First-principles data

We ran DFT-PBEsol on ScMgCu2 [Fm-3m] and found that its electron-phonon resistivity ρ_e-ph at room temperature in the lowest-resistivity direction (SOC included) is 14.14 μΩ-cm, its ratio of the largest to the smallest principal resistivity with spin-orbit coupling (SOC) is 1.00, its phonon-limited resistivity at 77 K from the Ziman formula, including spin-orbit coupling is 2.54 μΩ-cm, its temperature coefficient of the phonon-limited resistivity at room temperature with spin-orbit coupling is 0.356 % per K, its electron transport lifetime τ_tr at room temperature (Drude model, SOC included) is 10.8 fs and its plasma frequency (PBEsol+SOC) is 5.66 eV.
When AlSb [Pm-3n] is calculated with r²SCAN+rVV10, the formation enthalpy is -0.01 eV per atom. In the lab, AlSb (F-43m) shows a formation enthalpy of -12.034 kcal/mol (298 K).
When ZrTeS [C2/m] is calculated with r²SCAN+rVV10, the net magnetic moment μ is 0.00 Bohr magnetons per atom.
We ran DFT (r2SCAN) on YNbN2 [R-3m] and found that its formation enthalpy is -1.56 eV per atom.
When Ga3Rh5O12 [R3] (temperature: 300) is calculated with DFT (r2SCAN), the largest principal value of the r2SCAN BTE lattice thermal conductivity tensor at room temperature is 24.33 W/m·K, the mean κ_lat at room temperature with no phonon–isotope scattering (r2SCAN phonon BTE) is 24.15 W/m·K, the 4ph scattering rate Γ_4ph normalised by the total rate for heat-carrying modes at room temperature (BTE with r2SCAN force constants) is 3.5 %, the phonon mean free path at 50% cumulative lattice thermal conductivity at room temperature (BTE, r2SCAN) is 133.1 nm, the BTE-calculated LTC along the a axis at room temperature using r2SCAN is 23.89 W/m·K and the lattice thermal cond. κ_latt ∥ b (T = 300 K, r2SCAN, Boltzmann eq.) is 23.89 W/m·K.
We ran r²SCAN+rVV10 on CuZnAuI4 [I-4] and found that its shear modulus is 9 GPa and its modulus of elasticity is 24 GPa.
We ran isotropic Eliashberg theory in r²SCAN on AgCu4CdSn2Te4Se4 [P-42m] and found that its r2SCAN superconducting transition temperature from isotropic Eliashberg theory is 0.0 K.
When Be6TiGe2O12 [P-1] (temperature: 300) is calculated with Boltzmann equation in r²SCAN, the κ_l,avg (300 K, phonon BTE, r2SCAN) is 21.69 W/m·K, the lattice thermal conductivity along the least conductive direction at room temperature (BTE, r2SCAN) is 19.09 W/m·K, the max-to-min anisotropy ratio of the phonon thermal conductivity at room temperature from r²SCAN BTE calculations is 1.36, the average phonon broadening relative to mode frequency at room temperature from the BTE with the r2SCAN functional is 0.50 % and the off-diagonal share of the lattice thermal conductivity at room temperature from r2SCAN Boltzmann transport is 2.00 %.
We ran r²SCAN+rVV10 on IrIn3 [P42/mnm] and found that its bulk modulus K is 102 GPa.
When Co4Mn19Se14 [P-4m2] is calculated with DFT (r2SCAN), the net magnetic moment μ is 0.62 Bohr magnetons per atom.
When Hf2SiN4 [Fd-3m] is calculated with DFT (r2SCAN), the bulk modulus K is 251 GPa.
When Sc4GeS3 [R-3m] is calculated with DFT (r2SCAN), the density is 3.88 g cm⁻³, the E_hull (compound itself excluded from the hull) is 42 meV per atom and the density of states at the Fermi level is 0.34 per eV per atom.
When MnSb2S4 [R-3m] is calculated with r²SCAN+rVV10, the density is 4.53 g cm⁻³, the E_hull (compound itself excluded from the hull) is 67 meV per atom and the cohesive energy (E_coh) is 3.53 eV per atom. Experimentally, MnSb2S4 (Pnma) has a density of 4.512 g/cm³ (single crystal, 295 K, X-ray density, single-crystal X-ray diffraction).
We ran hybrid DFT (HSE06) on Li5Cu4V3S12 [P222] and found that its volume per atom is 23.4 Å3/atom.
We ran DD-r²SCANH on andalusite (Al2SiO5) and found that its DD-r²SCANH E_g(min. direct) − E_g(fundamental) is 0.00 eV.
When AlSi2P [R3m] is calculated with HSE06 with spin-orbit coupling where it matters, averaged at 300 K, over all directions, the average hole effective mass (HSE06) is 0.67 m_0.
When Co2V2O7 [P21/c] is calculated with r²SCAN+U, the bulk modulus K is 109 GPa.
We ran DFT-PBEsol on In2Ti9N8 [R-3m] and found that its formation enthalpy is -1.63 eV per atom.
When MgCd2ZnAs4 [P21] is calculated with hybrid DFT (HSE06), the computed E_g is 0.83 eV.
We ran r²SCAN+rVV10 on Zr2TiGeO8 [I-4] and found that its pressure coefficient of the mean refractive index is -0.37 10⁻³ per GPa, its highest AO figure of merit for longitudinal acoustic waves is 0.83 10⁻¹⁵ s³/kg and its maximum Brillouin figure of merit n⁷p²/(ρv) is 72.0 10⁻⁹ m² s/kg.
We ran DFT (r2SCAN) on Ra6IrAu [R3] and found that its density is 6.33 g cm⁻³, its E_hull (compound itself excluded from the hull) is -11 meV per atom, its cohesive energy (E_coh) is 2.71 eV per atom and its density of states at the Fermi level is 0.35 per eV per atom.
We ran r²SCAN+rVV10 on TiNiSb [F-43m] and found that its net magnetic moment μ is 0.00 Bohr magnetons per atom.
We ran DFT-PBEsol on Ho4Sb3 [I4/mmm] and found that its volume per atom is 27.3 Å3/atom. In the lab, Ho4Sb3 (I-43d) shows a volume of 26.67 Å³/atom (diffraction).
We ran revTPSS on Ca4MgNi [F-43m] and found that its volume per atom is 30.1 Å3/atom.